First-principles data

| crystal | space group | case | theory | remark | result | measured |
|---|---|---|---|---|---|---|
| L12 PdFe3 | Pm-3m, #221 | - | LDA | doubtful | average band velocity magnitude at EF 2.738 10⁵ m/s | - |
| 2H-carborundum | - | -1.5% biaxial strain in the (0001) plane | GW (G0W0@LDA) | - | computed VBM–CBM gap 3.01 eV | unstrained SiC (2H, P63mc): band gap 3.3 eV (298 K, indirect, approximate) |
| hexagonal iron ditelluride | P63/mmc, #194 | - | PBE | doubtful: it includes the strain energy of another functional's geometry | energy per atom referenced to the Pnnm structure 149.6 meV per atom | - |
| Sr2HfTiO6 | P4mm | - | WC | doubtful: it includes the strain energy of another functional's geometry | energy per atom referenced to the P4/mmm structure -0.57 meV per atom | - |
| orthorhombic NbMo | Cmmm, #65 | - | PBEsol | - | density of electronic states g(E) within roughly 0.2 eV on either side of the Fermi level 0.598 states/eV per atom; average band velocity magnitude at EF 7.846 10⁵ m/s; isotropic shear modulus μ (Hill approximation) 84.63 GPa; aggregate Young's modulus Y (VRH) 226.3 GPa; Hill-averaged Poisson ratio 0.337; longitudinal sound velocity vl (polycrystalline) 5.979 km s⁻¹ | - |
| SnGeSi2O8 | P1 | +1.5% uniaxial strain along [001], other dimensions held | PBEsol | doubtful | orientationally averaged effective hole mass (harmonic average) 5.280 m₀ | - |
| tetragonal germanium disulphide | P42/mnm, #136 | - | PBEsol | - | average volume per atom 19.5 A^3/atom | GeS2 (I-42d): volume 22.88 Å³/atom (diffraction) |
| monoclinic TaMo2ReS8 | P2/m, #10 | - | r2SCAN+D3(BJ) | - | minimum first-shell coordination distance d_min of S 2.401 Å; longest S–neighbour distance in the first coordination sphere 2.443 Å | - |
| double perovskite Ba2ScNbO6 | - | - | PBEsol | - | density 6.146 g cm⁻³; average nearest-neighbor distance ⟨dNN⟩ 2.184 Å; lattice parameter along the a axis 8.191 Å; mean Sc-site bond distance (CN = 6) 2.104 Å | a = 8.234 Å (X-ray powder diffraction) |
| tetragonal IrRu2 | I4/mcm, #140 | - | revPBE | doubtful: it includes the strain energy of another functional's geometry | formation energy from the elements 0.39 eV atom⁻¹ | - |
| BaMnF6 | Cmme | - | PBE+U | - | average volume per atom 14.8 A^3/atom | - |
| orthorhombic elemental tin | Cmcm, #63 | - | GFN1-xTB (tight binding) | - | average volume per atom 37.2 A^3/atom | Sn (I41/amd): volume 27.05 Å³/atom (diffraction) |